First-principles data

Formula & Symmetry & System & Theory & Remark & Theoretical band gap [eV] & experiment \\
\hline
ZrWMo2Se2Te6 & Pm & - & rev-vdW-DF2 & - & 0.0 & - \\
K2TlIn & No. 216 & - & TPSS & - & 0.0 & - \\
Pb3STe2 & No. 139 & - & PBEsol & - & 0.1 & - \\
SnHfSi2O8 & Imm2 & -0.8% biaxial strain in the (001) plane & PBEsol & - & 2.9 & - \\
Li2VTe2 & No. 115 & - & HSE03 & - & 0.0 & - \\
C & No. 227 & (111) plane strained biaxially by -1% & HSE06@PBE & - & 5.3 & unstrained C (diamond, Fd-3m): band gap = 5.48 eV (CVD) \\
Y2Sc5InN8 & No. 21 & - & HSE06 & - & 1.5 & - \\
delafossite AgAlO2 & R-3m & - & PW91+SOC & - & 1.4 & band gap = 3.2 eV (3-layer polytype, powder, diffuse reflectance) \\
InAlAsP & No. 25 & - & PBE+D3(BJ) & - & 1.0 & - \\
smithsonite (ZnCO3) & R-3c & +1.6% biaxial strain in the (0001) plane & PBE0@PBE & - & 6.7 & - \\
Hf2Pt2SSe7 & No. 156 & (0001) plane strained biaxially by +1.5% & r2SCAN+rVV10 & doubtful: so small a gap may close between the k-points & 0.0 & - \\
Sn3ZnO4 & No. 25 & (001) plane strained biaxially by -1.5% & HSE06@PBE & - & 0.7 & - \\